First-principles data

When monoclinic intermetallic AuAg4Sn [C2/m, No. 12] is calculated with PBEsol+SOC, the mean density of states in a window of roughly ±0.2 eV centred on EF is 0.283 states/eV per atom.
When trigonal intermetallic LaAu2ZnAl2 [P-3m1, No. 164] is calculated with TM, the mean density of states in a window of roughly ±0.2 eV centred on EF is 0.504 states/eV per atom.
When tetragonal intermetallic Mg3Ti4Al [P4/mmm, No. 123] is calculated with DFT (PBEsol), the mean density of states in a window of roughly ±0.2 eV centred on EF is 0.896 states/eV per atom, the Voigt–Reuss–Hill shear modulus is 32.48 GPa, the E_VRH is 86.17 GPa, the C11 is 91.13 GPa, the C12 is 79.77 GPa and the C13 is 78.40 GPa.
When tetragonal AlAu2InPt2Ti2 [P-4m2, No. 115] (on the lattice of Ti2Pt2Cu2InAl) is calculated with DFT (PBEsol), the mean density of states in a window of roughly ±0.2 eV centred on EF is 0.570 states/eV per atom.
We ran hybrid DFT (HSE06) on rhombohedral hafnium gallium carbide Hf2GaC [R-3m, No. 166] (+1.5% uniaxial strain along [11-20], other dimensions held) and found that its mean density of states in a window of roughly ±0.2 eV centred on EF is 0.233 states/eV per atom, its mean magnitude of the group velocity on the Fermi surface is 6.636 10⁵ m/s, its strain energy per atom is 3.512 meV per atom and its uniaxial stress (+ tensile, − compressive) is 4.512 GPa.
When alpha-CTa2 (+1.2% shear strain between [11-20] and [1-100]) is calculated with WC, the mean density of states in a window of roughly ±0.2 eV centred on EF is 0.246 states/eV per atom.
We ran DFT (r2SCAN) on TaW2N3 [Cm] and found that its mean density of states in a window of roughly ±0.2 eV centred on EF is 0.423 states/eV per atom, its unscreened plasma energy averaged over polarisation directions is 5.887 eV and its ρ0λ averaged over transport directions is 8.403 10⁻¹⁶ Ω m².
We ran HSE12s on tetragonal intermetallic Ag2Zn [I4/mmm, No. 139] (-1.2% biaxial strain in the (100) plane) and found that its mean density of states in a window of roughly ±0.2 eV centred on EF is 0.244 states/eV per atom, its mean magnitude of the group velocity on the Fermi surface is 13.32 10⁵ m/s and its average of the two in-plane principal stresses (tension taken as positive) is -0.781 GPa.
When tetragonal zirconium nickel silicide ZrNi2Si2 [I4/mmm, No. 139] is calculated with DFT (r2SCAN), the mean density of states in a window of roughly ±0.2 eV centred on EF is 0.547 states/eV per atom.
We ran TM on tetragonal intermetallic VPd2Au [P4/mmm, No. 123] (+0.75% uniaxial strain along [100]) and found that its mean density of states in a window of roughly ±0.2 eV centred on EF is 0.867 states/eV per atom, its mean magnitude of the group velocity on the Fermi surface is 4.121 10⁵ m/s, its strain energy per atom is 0.772 meV per atom and its uniaxial stress (+ tensile, − compressive) is 1.722 GPa.
We ran MGGAC on Pt [Fm-3m] (+0.75% biaxial strain in the (111) plane) and found that its mean density of states in a window of roughly ±0.2 eV centred on EF is 1.691 states/eV per atom, its mean magnitude of the group velocity on the Fermi surface is 4.194 10⁵ m/s, its unscreened plasma energy averaged over polarisation directions is 8.591 eV, its ab-plane unscreened plasma frequency is 8.442 eV, its ħω_p,c is 8.882 eV and its ρ0λ averaged over transport directions is 3.959 10⁻¹⁶ Ω m². As measured, unstrained Pt (Fm-3m) has a plasma energy of 6.6 eV (300 K, infrared Drude fit), a plasma energy of 5.1 eV and a plasma energy of 5.15 eV (Drude fit by eye to infrared optical constants).
When cubic intermetallic TiCoAgCu [F-43m, No. 216] is calculated with DFT (r2SCAN), the mean density of states in a window of roughly ±0.2 eV centred on EF is 0.554 states/eV per atom, the mean magnitude of the group velocity on the Fermi surface is 3.744 10⁵ m/s, the spin polarization ratio near the Fermi energy is 31.49 % and the highest spin moment of any atom is 1.709 Bohr magnetons.
We ran hybrid DFT (HSE06) on orthorhombic intermetallic TaNbMo8 [Cmmm, No. 65] (+2% biaxial strain in the (001) plane, other dimensions held) (remark: doubtful) and found that its mean density of states in a window of roughly ±0.2 eV centred on EF is 0.356 states/eV per atom.
When Nb2W2C3 [Imm2] is calculated with DFT (r2SCAN), the mean density of states in a window of roughly ±0.2 eV centred on EF is 0.415 states/eV per atom.
When orthorhombic lanthanum nickel zinc silicide La2NiZnSi2 [Pmm2, No. 25] (on the lattice of Y2NiZnSi2) is calculated with BLYP, the mean density of states in a window of roughly ±0.2 eV centred on EF is 0.650 states/eV per atom.
We ran DFT (r2SCAN) on hexagonal intermetallic Zn4Pd2GaAl [P-6m2, No. 187] and found that its mean density of states in a window of roughly ±0.2 eV centred on EF is 0.221 states/eV per atom.
When CoCuAl2 [Cmme] (on the lattice of IrCuAl2) is calculated with r²SCAN+rVV10, the mean density of states in a window of roughly ±0.2 eV centred on EF is 0.118 states/eV per atom.
We ran hybrid DFT (HSE06) on tetragonal intermetallic SrYAg2 [P4/mmm, No. 123] (on the lattice of SrCaAg2) (remark: doubtful: the average over energy may be far from the value at the Fermi level itself, and can even change the other way) and found that its mean density of states in a window of roughly ±0.2 eV centred on EF is 0.690 states/eV per atom.
When tetragonal intermetallic SrTiPt [P4/nmm, No. 129] (on the lattice of SrHfPt) is calculated with DFT (r2SCAN), the mean density of states in a window of roughly ±0.2 eV centred on EF is 1.032 states/eV per atom, the unscreened plasma energy averaged over polarisation directions is 3.293 eV, the ab-plane unscreened plasma frequency is 3.909 eV, the ħω_p,c is 1.408 eV, the ρ0λ averaged over transport directions is 16.86 10⁻¹⁶ Ω m² and the ρλ perpendicular to the c-axis is 11.81 10⁻¹⁶ Ω m².
When HfNbAl4 [F-43m] is calculated with hybrid DFT (HSE06), the mean density of states in a window of roughly ±0.2 eV centred on EF is 0.361 states/eV per atom.
We ran r²SCAN+D3(BJ) on SrTaN2 [R-3m] (on the lattice of CaTaN2) and found that its mean density of states in a window of roughly ±0.2 eV centred on EF is 0.314 states/eV per atom and its mean magnitude of the group velocity on the Fermi surface is 6.106 10⁵ m/s.
When trigonal intermetallic NiAl [P3m1, No. 156] is calculated with rSCAN, the mean density of states in a window of roughly ±0.2 eV centred on EF is 0.549 states/eV per atom.
When hexagonal scandium palladium germanide ScPdGe [P-62m, No. 189] (on the lattice of TiPdGe) is calculated with HSE03, the mean density of states in a window of roughly ±0.2 eV centred on EF is 0.457 states/eV per atom.
We ran DFT (PBEsol) on RhAg4 [I4/m] (-2.4% uniaxial strain along [001]) and found that its mean density of states in a window of roughly ±0.2 eV centred on EF is 0.481 states/eV per atom, its strain energy per atom is 2.029 meV per atom and its uniaxial stress (+ tensile, − compressive) is -1.585 GPa.